Computed values

HSE06 hybrid DFT predicts that the (110) surface of PbCl2 in Fm-3m (12.2 Å film) has an ionization potential of 7.24 eV.
PBE0 predicts that a 2D form of NbMoReS6 in Cm (3-layer) has a calculated direct gap Eg,dir of 2.346 eV.
GGA-PBEsol gives R-niobium pentoxide an atomic volume of 13.9 Å^3/atom. In the lab, it shows a volume of 14.64 Å³/atom (diffraction).
HSE06@PBE gives the Pb_Y defect in lanthanum yttrium oxide in P3m1 (1 out of 6) a calculated widest DOS gap near the Fermi level EF of 3.589 eV, a calculated occupied-unoccupied gap of 0.825 eV, a total spin moment ms of the cell of 1 μ_B and a maximum atom-resolved spin moment of 0.183 μ_B.
PET-OMAD-S (machine-learned potential) predicts that In2PAs (11-20) in R3m (4.2 Å thick layer) has a specific surface energy of 0.52 J m⁻².
revPBE predicts that rutile titanium dioxide has a calculated direct gap Eg,dir of 1.806 eV. Experiment gives TiO2 (P42/mnm) a smallest direct gap of 3.2 eV (rutile).
r2SCAN+rVV10 gives HgP4 (010) in P21/c (10.4 Å thick layer) a calculated band gap of 0.69 eV.
r2SCAN meta-GGA predicts that the Sb_Ge defect in a sheet of GeSc2Te4 (1 out of 4) (remark: doubtful) has a total spin moment ms of the cell of 0.991 μ_B.
DFT-LDA predicts that GaAlN2 in P3m1 has a calculated band gap of 2.88 eV.
revPBE gives Na3PN2O6 (010) in Imm2 (10.5 Å thick layer) a calculated direct gap Eg,dir of 2.471 eV.
rev-vdW-DF2 predicts that a 2D form of ScGe2SbS5 in P3m1 (1 layer thick) (remark: doubtful) has an ionization potential of 6.59 eV.
r2SCAN meta-GGA predicts that the V_Si× defect (site 1 of 4) in Si4CGe3 in Cm (supercell of 32 atoms) has an average outward breathing displacement of the defect's nearest neighbours of -0.246 angstrom and a maximum host-atom displacement of 1.842 angstrom.
r2SCAN+rVV10 predicts that the C_N defect in willemite-II silicon nitride in I-43d (12.5% C substitution) (remark: doubtful: the cells may be in different spin or electronic states, so their differences needn't come from the stated change) has a calculated widest DOS gap near the Fermi level EF of 1.786 eV. In the lab, undoped Si3N4 (amorphous) shows a band gap of 5.0 eV (stoichiometric).
HSE06@PBE predicts that Al6P2As3Sb in Cm has a calculated band gap of 2.09 eV.
GGA-PBEsol predicts that the V_Si× defect in Ge7Si in Pmm2 (biaxially strained by +3% in the (100) plane ({110} in cubic notation), cell of 32 atoms, silicon-rich conditions) has an E_form of 2.74 eV.
GGA-PBEsol gives the (010) surface of marcasite FeTe2 in Pnnm (15.4 Å film) (remark: doubtful) an average nearest-neighbour interatomic distance of 2.478 angstrom, a slab thickness between the outermost nuclei of 14.24 angstrom and a minimum interatomic distance of 2.392 angstrom.